Simulation summary

According to HSE06, cobalt titanium fluoride (CoTiF6) (Fm-3m) ((001) plane strained biaxially by -4.5%, remaining dimensions unchanged) (remark: not the ground state) has a largest atomic spin magnetic moment of 2.570 μB.
In the lab, FeLaO3 (orthorhombic perovskite, Pnma) at ambient pressure shows an ordered moment of 4.6 μB (for Fe). According to HSE06, rhombohedral FeLaO3 (R-3c) (external pressure of 6 GPa) has a largest atomic spin magnetic moment of 4.083 μB.
According to PBE+U, Gd2Ru3Sn9 intermetallic (Cmcm) has a largest atomic spin magnetic moment of 6.990 μB.
At the PBE+U level, lithium lanthanum manganese fluoride (LiLaMn2F8) (I422) shows a largest atomic spin magnetic moment of 4.690 μB.
Measurements on unstrained LaCrO3 (Pnma) find an ordered moment of 2.8 μB (for Cr, give or take 0.2). According to PBEsol, lanthanum chromium oxide (LaCrO3) (R-3c) ([0001] axis strained uniaxially by +0.75%) has a largest atomic spin magnetic moment of 2.531 μB, a strain energy E_s of 0.403 meV atom⁻¹ and a uniaxial stress (tension positive) of 1.689 GPa.
At the PBE level, cesium manganese arsenide (Cs2MnAs2) (Cmcm) shows a largest atomic spin magnetic moment of 3.250 μB.
Measurements on YVO3 (low-temperature perovskite phase (below 75 K), Pnma) find an ordered moment of 1.72 μB (single crystal, for V, neutron diffraction magnetic refinement). According to r2SCAN, YVO3 (Pm-3m) (remark: doubtful) has a largest atomic spin magnetic moment of 1.688 μB.
According to r2SCAN, ZnNiFe4O8 (R3m) has a largest atomic spin magnetic moment of 4.148 μB.
According to r2SCAN, CoFeCrScO6 (R3) has a largest atomic spin magnetic moment of 3.864 μB.
When MnI2 (trigonal, P-3m1) at ambient pressure is measured, the ordered moment is 4.6 μB (for Mn, 1.3 K). According to r2SCAN, CdI2-type MnI2 (external pressure of 4 GPa) (remark: not the ground state) has a largest atomic spin magnetic moment of 4.335 μB.
At the LDA level, Ni4SiGeO8 (F-43m) (-4.5% biaxial strain in the (001) plane) shows a largest atomic spin magnetic moment of 1.508 μB.
As measured, unstrained Cu2MnSnS4 (I-42m) has an ordered moment of 4.28 μB (single crystal, for Mn, 2 K, single-crystal neutron diffraction). At the RPBE level, copper manganese tin sulfide (Cu2MnSnS4) (I-42m) (constrained to the Cu2MnSnSe4 lattice) shows a largest atomic spin magnetic moment of 4.169 μB.